With PET-OMat-S (machine-learned potential), we obtain for Sc4BiS3 (Pmmm, no. 47) a formation energy from the elements of -1.46 eV atom⁻¹.
Calculations on Mo2SSeTe2 (Cm, no. 8) with HSE06+D3 yield a unit-cell edge length a of 13.73 angstrom, a b-axis lattice constant of 3.341 angstrom, a unit-cell parameter c of 5.739 angstrom, a density ρ of 7.051 g/cm^3, a mean distance to the closest neighbouring atom of 2.505 angstrom and a conventional unit cell angle β of 93.23 °.
With PBEsol, we obtain for BeAl6P2As5 (C2, no. 5) (two widely spaced dopants) a theoretical width of the largest electronic gap close to EF of 1.098 eV and a theoretical HOMO-LUMO energy gap ΔEHL of 0.000 eV.
With r2SCAN+D3(BJ)-ATM, we obtain for a neutral Pt vacancy (VPt) in Ca3Pt2Rh2Ge4 (Immm, no. 71) (supercell size: 33 atoms) a DOS near EF (about ±0.4 eV) of 0.385 states/eV per atom.
Calculations on a neutral Ba vacancy (site 2 of 2) in Ba2PtNi (R3m) (28-atom cell) with r2SCAN yield an average outward relaxation of the first-neighbor shell around the defect of 0.023 angstrom and a max. displacement of host atoms of 0.088 angstrom.
As measured, KBH4 (P42/nmc) has a volume of 12.01 Å³/atom (diffraction). Calculations on KBH4 (P4_2/nmc, no. 137) with PBEsol yield a V/N of 11.4 Å³/atom.
With PBEsol, we obtain for K2NaYCl6 (R-3, no. 148) (remark: doubtful) an electron effective mass of 0.91 mₑ.
With r2SCAN, we obtain for CaMg3Cu3 (P6_3/m, no. 176) a unit-cell edge length a of 8.583 angstrom, a unit-cell parameter c of 4.244 angstrom, a density ρ of 3.724 g/cm^3, a mean distance to the closest neighbouring atom of 2.637 angstrom and a minimum nearest-neighbour distance of 2.510 angstrom.
Calculations on a (100)-oriented surface of InAl2NP2 (I-4m2, no. 119) (7.5 Å thick film) with PBEsol yield an electron affinity of 4.22 eV.
With HISS, we obtain for a (001)-oriented surface of AgInBi (Immm, no. 71) (11.7 Å thick film) an electron work function of 4.37 eV.
Calculations on a (100)-oriented surface of MnZn2N3 (Cmc2_1, no. 36) (14.1 Å thick film) with r2SCAN+rVV10 (remark: not the ground state) yield an ionization potential (IP) of 4.60 eV.
Calculations on the (110) surface of RuRhPt2Al4 (P4mm) (10.9 Å film) with r2SCAN yield a surface energy per unit area of 1.61 J/m2.
With LDA, we obtain for substitutional Mo on the Ge site (MoGe) in GeSb2Te4 (R3m, no. 160) (1/4 substitution) (remark: doubtful: the moment doesn't fit the electron count, so bands are partly filled on this k-mesh) a total spin moment per cell of 2.239 Bohr magnetons and a maximum site-projected spin moment of 2.049 Bohr magnetons.
Calculations on a (010)-oriented surface of MoIr5 (C2/m, no. 12) (5.8 Å thick film) with r2SCAN yield a surface energy per unit area of 3.34 J/m2.
With r2SCAN, we obtain for a (110)-oriented surface of Au8Ag (I4/mmm, no. 139) (6.1 Å thick film) (remark: doubtful) a DOS near EF (about ±0.2 eV) of 0.318 states/eV per atom.
With r2SCAN, we obtain for a neutral vanadium-on-Ti antisite defect in CrTiVSe4 (P1, no. 1) (supercell size: 35 atoms) an average outward relaxation of the first-neighbor shell around the defect of -0.007 angstrom and a max. displacement of host atoms of 0.060 angstrom.
Calculations on a neutral F vacancy (site 2 of 2) in Nb2F5 (Im-3m) (42-atom cell) with OFR2 (remark: doubtful: the average over energy may be far from the value at the Fermi level itself, and can even change the other way) yield a DOS near EF (about ±0.4 eV) of 0.178 states/eV per atom.
With MS-B86bl, we obtain for TiIrGe (Pnma, no. 62) a DOS near EF (about ±0.4 eV) of 0.648 states/eV per atom.
With PBEsol, we obtain for RaIrPtSe6 (P312, no. 149) a formation energy from the elements of -0.43 eV atom⁻¹.
Calculations on TiRhPtZn (I-4m2, no. 119) with r2SCAN+SOC yield a DOS near EF (about ±0.2 eV) of 0.333 states/eV per atom and an average vF of 5.985 10⁵ m/s.
Calculations on a (110)-oriented surface of Ti2TaMo3 (P4mm, no. 99) (4.4 Å thick film) with BEEF-vdW yield a DOS near EF (about ±0.2 eV) of 1.405 states/eV per atom.
With rev-vdW-DF2, we obtain for a (100)-oriented surface of Nb4SiBi2 (I4/mcm, no. 140) (10.5 Å thick film) (remark: doubtful: it includes the strain energy of another functional's geometry) a surface energy per unit area of 1.44 J/m2.
Calculations on the (001) surface of HfSnO4 (P2/c) (10.5 Å film) with HSE06 yield an ionization potential (IP) of 7.81 eV.
With r2SCAN, we obtain for a (100)-oriented surface of Sc2Cu2Zn (P4/mbm, no. 127) (7.0 Å thick film) a surface energy per unit area of 1.55 J/m2.
Calculations on a (110)-oriented surface of TiVO4 (C222_1, no. 20) (13.8 Å thick film) with HSE06 yield an electron affinity of 4.54 eV.
With PBEsol, we obtain for Sc2In3AlN6 (P31m, no. 157) a formation energy from the elements of -0.82 eV atom⁻¹.
With PBEsol, we obtain for Cd2HgTe3 (Cmc2_1, no. 36) a V/N of 34.4 Å³/atom.
Calculations on a (100)-oriented surface of LaScPt2Zn (I-4m2, no. 119) (4.1 Å thick film) with PBEsol yield a surface energy per unit area of 1.30 J/m2.
With PBEsol, we obtain for W2Co3Pt4 (C2/m) a DOS near EF (about ±0.4 eV) of 0.874 states/eV per atom, a spin polarisation of the electronic states near the Fermi level of -39.17 %, a Voigt–Reuss–Hill shear modulus of 136.4 GPa, a Young's modulus (Voigt–Reuss–Hill average) of 353.7 GPa, a maximum site-projected spin moment of 1.185 Bohr magnetons and a νH of 0.296.
As measured, NiAl (Pm-3m) has a work function of 4.8 eV (single crystal, (110) face). Calculations on a (11-20)-oriented surface of NiAl (P3m1, no. 156) (5.4 Å thick film) with PBEsol yield an electron work function of 4.39 eV.
With LDA, we obtain for Ba5Bi2O2 (C2/m, no. 12) a formation energy from the elements of -1.90 eV atom⁻¹.
Calculations on a (10-10)-oriented surface of Cs3F2Cl (P-3m1, no. 164) (7.6 Å thick film) with r2SCAN yield an electron affinity of 0.78 eV.